compound	space group	system	method	remark	result	experiment
stannite-type CZTSe	-	-	vdW-DF-cx	-	mean atomic volume 24 Å³ per atom	volume = 22.93 Å³/atom (diffraction)
silver aluminate	P6_3/mmc	-	HSE	-	optical absorption threshold at 10 per micron 4.191 eV; R(589 nm) 13.24 %; RI at 589 nm 2.144; extinction coefficient k at 589 nm 0.000; RI at 193 nm 1.659; extinction coefficient k at 193 nm 1.249	-
Kr	R-3m	-	r²SCAN+D3(BJ)	-	shear modulus (VRH average) 1.90 GPa; E_VRH 4.75 GPa; total energy with respect to the face-centered cubic phase 0.00 meV atom⁻¹; νH 0.249	-
Cu2HgSiSeS2Te	Cm	-	SevenNet-l3i5 (machine-learned potential)	-	wavenumber of the lowest-lying optical phonon at the Brillouin zone centre (negative if imaginary) 24.93 1/cm	-
Co3Pt5	Pmm2	-	PBEsol+DMFT	-	max. long-lived d moment (PM state) 1.444 μ_B; largest instantaneous d-shell magnetic moment 1.862 μ_B; QP mass enhancement 2.785	-
Na2YSbTe4	P2/m	-	r²SCAN	-	θD from elastic constants 206.5 K	-
Be2GeSiAs4	I-4	-	LDA+SOC	doubtful: it includes the strain energy of another functional's geometry	formation energy from the elements -0.2 eV/atom	-
Ti2IrSi2	P4/mbm	-	r²SCAN	-	mean atomic volume 15 Å³ per atom	-
NiAu6	R-3m	-	r²SCAN	doubtful	mean atomic volume 17 Å³ per atom	-
Ti3Se2Te4	P-3m1	-	r²SCAN+D3(BJ)	-	bulk modulus B 34 GPa	-
tetragonal Mo2B	I4/mcm	+1.5% biaxial strain in the (100) plane	r²SCAN	-	mean atomic volume 12 Å³ per atom	unstrained Mo2B (I4/mcm): volume = 12.15 Å³/atom (diffraction)
stibnite Sb2S3	Pnma	-	HSE06+D3	-	theoretical energy band gap 1.9 eV	band gap = 1.78 eV (direct)